Computed values

## monoclinic Hg7S2Te5 (Cm)
MACE-MPA-0+D3(BJ) (machine-learned potential) results
Voigt–Reuss–Hill shear modulus: 11.67 GPa
Hill Young's modulus EH: 31.83 GPa
Poisson's ratio from the Hill-averaged bulk and shear moduli: 0.364
isotropic aggregate VP: 2.662 km s⁻¹
polycrystalline shear wave velocity: 1.232 km s⁻¹
elastic Debye temperature θD: 129.5 K

## orthorhombic MgZn2O3(010) slab (Imm2), 19.4 Å film
HSE06@PBE results
ionisation energy: 7.59 eV

## wurtzite MgTe (P63mc)
PET-OMAD-S+D3(BJ) (machine-learned potential) results
cell volume per atom: 32.0 Å^3/atom
measured: volume = 32.42 Å³/atom (diffraction)

## WMoSe3S, nanosheet
optB86b-vdW results
remark: doubtful
ionisation energy: 5.38 eV